formula & symmetry & system & expt. & method & remark & result \\
\hline
rhombohedral bismuth triselenide & - & 2D sheet, 2-layer slab & - & HSE06@PBE & - & ionization potential 5.78 eV \\
TlCuZrN$_{2}$ & P$\bar{4}$m2 & neutral Cu vacancy, relative to the pure elements, supercell of 40 atoms & - & PBEsol & - & formation energy 0.04 eV \\
MgCu2TiO4 & C2/m & (010) surface, 4.6 Å film & - & PBE & - & mean distance to the nearest neighbour 1.854 Å; distance between the film's outermost nuclei 3.330 Å; shortest distance between two atoms 1.804 Å \\
SrMgAlTaO$_{6}$ & F$\bar{4}$3m & - & - & PBE & doubtful: the cell and its end members may not have kept one structure & energy of mixing from Sr2AlTaO6 and Mg2AlTaO6 in the Fm-3m structure 9.850 meV/atom \\
NbMo5 & Cmmm & - & - & PET-MAD-S 1.6 (machine-learned potential) & without LO-TO splitting & highest zone-center phonon 223 cm-1 \\
Mn$_{3}$Fe$_{3}$Co$_{2}$ & P$\bar{4}$m2 & vanadium incorporated on the Mn sublattice (next to 4 Fe and 4 Mn), 1 out of 12 & - & PBEsol & doubtful & density of states within about 0.4 eV of the Fermi level 1.019 states/eV per atom; spin polarisation near the Fermi level 19.20 %; net spin moment of the cell 55.89 μB; largest spin moment on one atom 2.468 μB \\
ordered GaTe$_{0.25}$Se$_{0.75}$ & P2/m & - & - & LDA & doubtful: it includes the strain energy of another functional's geometry & formation energy -0.47 eV/atom \\
ordered Sn$_{0.25}$Si$_{0.25}$Ge$_{0.5}$ & I$\bar{4}$2d & (110) surface, 8.4 Å film with H-terminated surfaces & - & PBE & - & ionization potential 4.59 eV \\
TaNbO$_{5}$ & P2/m & As incorporated on the O sublattice (site 5 of 6), 10% As substitution & - & MS2 & doubtful & calculated widest gap near the Fermi level 0.738 eV \\
ZrCuSiAs & P4/nmm & (100) surface, 5.5 Å thick film & - & LDA & - & work function 4.85 eV \\
ordered Sc$_{0.5}$In$_{0.5}$N & - & (110) thin film, t$_{film}$ ≈ 9 Å, surface ∥ parent {100}_cubic, outermost Sc → Al & - & PBEsol & - & electron affinity 4.18 eV \\
Fe$_{3}$Sn & P6$_{3}$/mmc & (0001) surface, 4.3 Å thick film & - & PBEsol & - & density of states within about 0.2 eV of the Fermi level 1.128 states/eV per atom; spin polarisation near the Fermi level -69.52 %; largest spin moment on one atom 2.450 μB \\
half-Heusler ZrCoSb & F-43m & (110) surface, 4.3 Å film & - & r²SCAN & - & ionization potential 3.89 eV \\
La$_{2}$Zn$_{6}$Ge$_{3}$ & P$\bar{6}$2m & - & volume 19.41 Å³/atom (diffraction) & r²SCAN & - & volume 19.2 Å³/atom \\
cadmium tin phosphide chalcopyrite & - & (110) surface, 4.2 Å thick film & CdSnP2 (chalcopyrite, I-42d): electron affinity 4.41 eV & HSE06@PBE & - & electron affinity 3.94 eV \\
magnesium silicon nitride & R$\bar{3}$m & (11$\bar{2}$0) surface, 7.1 Å thick film & - & r²SCAN & - & ionization potential 4.27 eV \\
zirconium oxide & P4$_{2}$/nmc & (100) surface, 10.7 Å thick film & - & PBEsol & - & ionization potential 5.76 eV \\
zinc tin nitride & R3m & (11$\bar{2}$0) surface, 6.8 Å thick film & - & PBE & - & ionization potential 5.22 eV \\
AuCuSb & Pmm2 & (010) surface, 14.7 Å thick film & - & r²SCAN & doubtful: it includes the strain energy of another functional's geometry & surface energy 0.57 J/m2 \\
LiInTe2 & P3m1 & - & - & PET-MAD-S 1.6 (machine-learned potential) & - & volume 32.8 Å³/atom \\
TiRhCoAl & P4mm & (110) surface, 8.5 Å thick film & - & PBEsol & - & work function 4.57 eV \\
zinc-blende InP & F-43m & (110) surface, 22.8 Å film & ionisation energy 5.85 eV ((110) face, photoemission) & r²SCAN & - & ionization potential 5.39 eV \\
Ni$_{5}$Ag$_{2}$ & C2/m & - & - & PET-OMat-S (machine-learned potential) & - & formation energy 0.19 eV/atom \\
ordered Cd$_{0.5}$Zn$_{0.5}$ClBr & Cm & 2D sheet, 2-layer slab & - & SCAN & - & hole mass (harmonic mean over directions) 0.856 m_e \\
Ti3Nb2N5 & C2/m & S substituting for N (site 3 of 3), 1 in 15 & - & PBEsol & - & lattice constant a 10.21 Å; lattice constant b 3.049 Å; lattice constant c 7.477 Å; mean distance from the doped site to its 6 nearest neighbours 2.382 Å; change in volume per atom 3.653 % \\
NbSSe & P$\bar{3}$m1 & 2D sheet, 4-layer slab & - & PBE+D3(BJ) & - & cleavage energy 0.56 J/m2 \\
β-silver(I) telluride & P2$_{1}$/c & (001) surface, 11.4 Å thick film & - & PET-MAD-S 1.6 (machine-learned potential) & - & surface energy 0.40 J/m2 \\
BiSb$_{3}$Se$_{2}$Te$_{4}$ & Cm & 2D sheet, 1-layer & - & PBE+D3(BJ) & - & electron affinity 4.28 eV \\
ordered Ga$_{0.2}$Al$_{0.8}$P & Imm2 & - & - & PBEsol & - & lattice constant a 3.865 Å; lattice constant b 19.32 Å; lattice constant c 5.463 Å; density 2.707 g/cm³; mean distance to the nearest neighbour 2.365 Å; shortest distance between two atoms 2.361 Å \\
zinc-blende AlAs & F-43m & (110) surface, 6.1 Å film & AlAs (F-43m): ionisation energy 6 eV & PBE & - & ionization potential 5.36 eV \\
K$_{2}$PdBr$_{3}$Cl & Amm2 & - & - & rSCAN & - & electron effective mass 0.77 m_e \\
manganese monosulfide & Fm$\bar{3}$m & (110) surface, 8.5 Å thick film & - & PBEsol & doubtful: it includes the strain energy of another functional's geometry & surface energy 0.92 J/m2 \\